{"formula": "HgGeTeO6", "sg": "No. 149", "xc": "r2SCAN", "atomic volume [A^3/atom]": 12}
{"formula": "V7O6F2", "sg": "No. 166", "xc": "r2SCAN+U+rVV10", "atomic volume [A^3/atom]": 10}
{"formula": "KV3O5", "sg": "P-1", "xc": "r2SCAN+U", "atomic volume [A^3/atom]": 12}
{"formula": "BaGdMo2N5", "sg": "No. 123", "xc": "r2SCAN", "atomic volume [A^3/atom]": 13}
{"formula": "Sc2MnGa6", "sg": "Fm-3m", "xc": "r2SCAN", "atomic volume [A^3/atom]": 17}
{"formula": "Cr3VN4", "sg": "No. 187", "xc": "PBE", "atomic volume [A^3/atom]": 8}
{"formula": "Rb2KCrO4", "sg": "No. 12", "xc": "r2SCAN+U", "atomic volume [A^3/atom]": 19}
{"formula": "Cs2Rh3Nb3Te12", "sg": "No. 1", "xc": "r2SCAN+rVV10", "atomic volume [A^3/atom]": 35}
{"formula": "Li4Ge7O16", "sg": "P2/m", "xc": "r2SCAN", "atomic volume [A^3/atom]": 10}
{"formula": "Li4FeCr3O8", "sg": "P-4m2", "xc": "r2SCAN+U", "atomic volume [A^3/atom]": 9}
{"formula": "KAlO2", "sg": "No. 122", "observed": "KAlO2 (Pbca): volume = 14.35 Å³/atom (300 K, diffraction)", "xc": "HSE06", "atomic volume [A^3/atom]": 14}
{"formula": "Ba4Fe3GeO12", "sg": "No. 204", "xc": "PBE", "atomic volume [A^3/atom]": 13}
{"formula": "CsLuSnS4", "sg": "No. 4", "xc": "r2SCAN+rVV10", "atomic volume [A^3/atom]": 28}
{"formula": "La2CrO2Cl4", "sg": "No. 2", "xc": "r2SCAN+U", "atomic volume [A^3/atom]": 22}
{"formula": "LiTa2O5(OH)", "sg": "No. 1", "xc": "r2SCAN+rVV10", "atomic volume [A^3/atom]": 11}
{"formula": "rhombohedral BiFeO3", "sg": "R3c", "observed": "volume = 12.48 Å³/atom (diffraction)", "xc": "PBE+U", "atomic volume [A^3/atom]": 13}
{"formula": "Ba3PbN", "sg": "Pm-3m", "case": "no spin", "xc": "PBE", "atomic volume [A^3/atom]": 35}
{"formula": "CsRbZrF6", "sg": "R3", "xc": "r2SCAN", "atomic volume [A^3/atom]": 24}
{"formula": "LiLu5Ti2O12", "sg": "P-1", "xc": "r2SCANh", "atomic volume [A^3/atom]": 11}
{"formula": "KNiVSe3", "sg": "Cmcm", "xc": "r2SCAN", "atomic volume [A^3/atom]": 22}
{"formula": "Na2NiF5", "sg": "No. 15", "xc": "r2SCAN+U", "atomic volume [A^3/atom]": 12}
{"formula": "Y2FeTe4", "sg": "R-3m", "xc": "r2SCAN", "atomic volume [A^3/atom]": 32}
{"formula": "ReTcO5Cl", "sg": "No. 129", "xc": "r2SCAN+rVV10", "atomic volume [A^3/atom]": 15}
{"formula": "NaNiMoF6", "sg": "P42nm", "xc": "r2SCAN+U", "atomic volume [A^3/atom]": 13}